Calculated properties

[PBEsol] Si2C3 (space group C2/m), (001) surface, 12.7 Å film: work function = 5.3 eV
[MACE-MPA-0 (machine-learned potential)] CdSnTe₃ (space group R3m, #160) (remark: without LO-TO splitting): highest-frequency Γ mode without LO–TO splitting = 116 cm-1
[PBE+D3(BJ)] Ga2CS (space group R3m), (11-20) surface, 7.0 Å film: electron affinity χ = 4.2 eV
[PBE+D3(BJ)] Si₃GeC₂O₄ (space group C2, #5): average electronic part of the relative permittivity = 4.090, n_∞ (orientational average) = 2.022
[MEAM (force field)] CoPd(0 0 1) surface (space group C2/m, #12), 17.5 Å slab: surface energy γ = 2.0 J/m2
[PBE+D3(BJ)] Mo₂SSeTe₂ (space group P3m1, #156), neutral Te-site vacancy (V_{Te}) (site 2 of 2), supercell of 24 atoms (remark: doubtful): cell spin magnetic moment = 0.125 μB, maximum site-projected spin moment = 0.033 μB
[PET-OMat-S+D3(BJ) (machine-learned potential)] Hf₂Se₃S (space group Cm, #8): volume per atom = 24 Å3/atom
[PET-OMat-S (machine-learned potential)] Ba₂InBi(0 1 0) surface (space group Amm2, #38), 10.6 Å slab: surface energy γ = 0.4 J/m2
[MACE-MPA-0 (machine-learned potential)] InAl₆P₇ (space group Cm, #8), neutral In-on-Al antisite defect (In_{Al}) (site 4 of 6), vs. pure elements, 42 atoms/cell: ΔE_f = 0.9 eV
[HSE06@PBE] Zn₂InGaAl₂O₈ (space group C2/m, #12): calculated bandgap energy = 4.2 eV
[PBE+D3(BJ)] Ag₄BrClI₂ (space group I4mm, #107), sheet, 2-layer-thick film (remark: doubtful): electron affinity χ = 5.0 eV
[PBE+D3(BJ)] In₂Ga₄Se₃S₃ (space group Cm, #8), Si on the Ga site (Si_{Ga}) (next to 1 In, 2 S and 1 Se), 8.33% Si doping: calculated largest E_g near the Fermi energy = 0.691 eV, calculated E_LUMO − E_HOMO = 0.000 eV
[PBE] Y₂In₂Al₃GaO₁₂ (space group R3, #146) (remark: doubtful: it includes the strain energy of another functional's geometry): E_f = -2.5 eV atom⁻¹
[HSE06] rock-salt CaTe(0 0 1) surface, 18.9 Å slab: electron affinity χ = 2.7 eV; vs observed: CaTe (Fm-3m): electron affinity 3.53 eV (temperature dependence of conductivity and thermionic emission)
[LDA] NbMoTe₄ (space group P-6m2, #187), +2.4% biaxial strain in the (0001) plane: D(E) averaged from about 0.4 eV below to about 0.4 eV above E_F = 0.449 states/eV per atom
[LDA] wurtzite AlN, neutral N-site vacancy (V_{N}), supercell of 36 atoms (remark: doubtful: the moment doesn't fit the electron count, so bands are partly filled on this k-mesh): calculated largest E_g near the Fermi energy = 2.933 eV, calculated E_LUMO − E_HOMO = 0.000 eV; vs observed: undoped AlN (wurtzite, P63mc): band gap 6.2 eV (300 K, direct)
[PBE] LiBSe₂(11-20) surface (space group P3m1, #156), 8.8 Å slab: valence band maximum below the vacuum level = 4.4 eV
[PBE] IrNiSi₂(1 1 0) surface (space group Pmm2, #25), 8.9 Å slab: work function = 4.9 eV
[PET-MAD-S 1.6 (machine-learned potential)] IrPtGe₂(0 1 0) surface (space group Pmc2₁, #26), 18.8 Å slab: surface energy γ = 1.8 J/m2
[WC] SnGe₅N₈ (space group Pm, #6), neutral Cu in an interstitial position (Cuᵢ), vs. pure elements, 28 atoms/cell (remark: doubtful: it includes the strain energy of another functional's geometry): ΔE_f = 2.1 eV
[MACE-MPA-0+D3(BJ) (machine-learned potential)] InGa₃Se₄ (space group P3m1, #156), neutral Ga-site vacancy (V_{Ga}) (site 2 of 3), vs. pure elements, 32 atoms/cell: ΔE_f = 2.0 eV
[PW91] Ta3TiC4 (space group Pmmm) (remark: doubtful): D(E) averaged from about 0.4 eV below to about 0.4 eV above E_F = 0.331 states/eV per atom
[HSE06@PBE] Cd7S5Se2 (space group R3m): calculated largest E_g near the Fermi energy = 1.355 eV, calculated E_LUMO − E_HOMO = 1.355 eV
[MACE-MPA-0 (machine-learned potential)] YSc₂InN₄ (space group R3m, #160), neutral N-site vacancy (V_{N}) (next to 3 Sc and 3 Y), vs. pure elements, 32 atoms/cell: ΔE_f = 3.8 eV